DFT results

- Ge4SSe3 (Pm): mBJ calculated bandgap 1.29 eV; vs experimental value: GeS0.25Se0.75 (alloy, Pnma): band gap = 1.27 eV (nanostructure, diffuse reflectance)
- Al₁₀Co₃NiTi₂ (Amm2), +0.8% uniaxial strain along [010]: EAM (force field) (remark: doubtful: it relaxed to a cell whose proportions differ from the given one's by over 8%) E(ε) − E(0) 0.301 meV atom⁻¹, uniaxial stress (tension positive) 0.774 GPa
- Al₅MgSc₄ (P4/mmm), +3% biaxial strain in the (001) plane, other dimensions held: r²SCAN calculated bandgap 0.00 eV
- Ga2STe2 (Imm2), +1.5% biaxial strain in the (100) plane, other dimensions held: HLE17 electron effective mass 0.26 m0
- GeBi2S2Te2 (Pmm2), at 2 GPa: r2SCAN+SOC volume 29.1 Å³/atom
- CrCu2 (I4/mmm): optB88-vdW (remark: not the ground state; doubtful) density of electronic states g(E) within roughly 0.2 eV on either side of the Fermi level 0.871 states/eV per atom, avg. Fermi velocity v_F 3.348 10⁵ m/s
- S₂Se₃Te₃W₄ (Pm): DFT-LDA volume 20.7 Å³/atom
- Ba₂BiLi₂Sb (P-6m2), +3% shear strain between [0001] and [11-20]: HSE (remark: doubtful) electron effective mass 0.34 m0
- Ba2La2O5 (P4/mmm), on the lattice of Ba2Y2O5: HSE calculated smallest direct gap 3.107 eV
- BaPb₃S₄ (P4/mmm): r²SCAN electron effective mass 0.20 m0
- GeNi₉Pt₂ (I4/mmm), I4/mmm order with 67% unlike pairs: GGA-PBEsol formation energy per atom -0.14 eV atom⁻¹
- Al₂CoIr₂ReTi₂ (P-4m2): r²SCAN formation energy per atom -0.83 eV atom⁻¹
- CCrN₅NbW₄ (Pm): r²SCAN mean Cr-site bond distance (CN = 6) 2.210 Å
- SrCr2V2O8 (P1): PBE+U total magnetic moment per atom 0.61 μB/atom
- PbMg2Cl6 (P-31m): r²SCAN mass density 3.447 g cm⁻³, mean nearest-neighbour distance 2.545 Å, lattice parameter along the a axis 6.479 Å, lattice parameter c 6.210 Å, mean Mg-site bond distance (CN = 6) 2.499 Å
- orthorhombic perovskite MgTiO3 (Pnma): r²SCAN mass density 4.056 g cm⁻³, mean nearest-neighbour distance 1.971 Å, lattice parameter along the a axis 5.272 Å, unit cell dimension b 7.407 Å, lattice parameter c 5.040 Å, mean Ti-site bond distance (CN = 6) 1.959 Å; vs experimental value: MgTiO3 (R-3): density = 3.89 g/cm³
- V4CoNi3Si4 (Pmm2): HSE calculated bandgap 0.00 eV
- CuHfRu₂ (P4/mmm), at 12 GPa: DFT-LDA volume 13.4 Å³/atom
- OPb (Fm-3m): PET-OMAD-S (machine-learned potential) aggregate compressional wave velocity V_P 3.592 km/s, v_t (polycrystal) 1.923 km/s, elastic Debye temperature θ_D 246.8 K
- C₂H₄N₄ (P2₁/c): rVV10 volume 10.3 Å³/atom; vs experimental value: volume = 10.49 Å³/atom (diffraction)
- Ba₆O₁₄W₃ (P3): DFT-LDA density of electronic states g(E) within roughly 0.4 eV on either side of the Fermi level 0.585 states/eV per atom
- Hg₂MgS₃ (Cm): GGA-PBEsol (remark: doubtful: it relaxed to a cell whose proportions differ from the given one's by over 8%) aggregate compressional wave velocity V_P 3.687 km/s, v_t (polycrystal) 1.652 km/s, elastic Debye temperature θ_D 191.3 K
- Cd₂MgO₅Zn₂ (P1): GGA-PBEsol (remark: doubtful: it relaxed to a cell whose proportions differ from the given one's by over 8%; without LO-TO splitting) maximum zone-center phonon frequency (no LO-TO splitting) 562 cm⁻¹
- VMo3B4 (Pm): HSE calculated bandgap 0.00 eV
- CS₂ (Pa-3): r2SCAN+rVV10 volume 14.8 Å³/atom
- Mo₃Pt₂ (P6₃/mmc): DFT-LDA density of electronic states g(E) within roughly 0.2 eV on either side of the Fermi level 1.310 states/eV per atom
- AuNi₄Ti (F-43m): HSE calculated bandgap 0.00 eV
- Cu₄La₄O₄SSe₃ (P4mm), -0.8% uniaxial strain along [110]: r²SCAN volume 17.8 Å³/atom
- CoFe₄Se₈ (C2/m): GGA-PBEsol total magnetic moment per atom 0.18 μB/atom
- rock-salt HgTe (Fm-3m): r²SCAN lattice parameter along the a axis 6.097 Å, mass density 9.617 g cm⁻³, mean nearest-neighbour distance 3.049 Å, minimum first-shell distance around Hg 3.049 Å, longest Hg–neighbour distance in the first coordination sphere 3.049 Å; vs experimental value: HgTe (zincblende, F-43m): density = 8.2 g/cm³
- C4H9NO4Se (Pc), at 3 GPa: HSE06+D3 lattice parameter along the a axis 6.583 Å, unit cell dimension b 4.725 Å, lattice parameter c 11.76 Å, mass density 2.168 g cm⁻³, mean nearest-neighbour distance 1.151 Å, minimum first-shell distance around O 1.038 Å
- CdZnSe2 (P3m1): PBEsol+D3(BJ) (remark: without LO-TO splitting) maximum zone-center phonon frequency (no LO-TO splitting) 222 cm⁻¹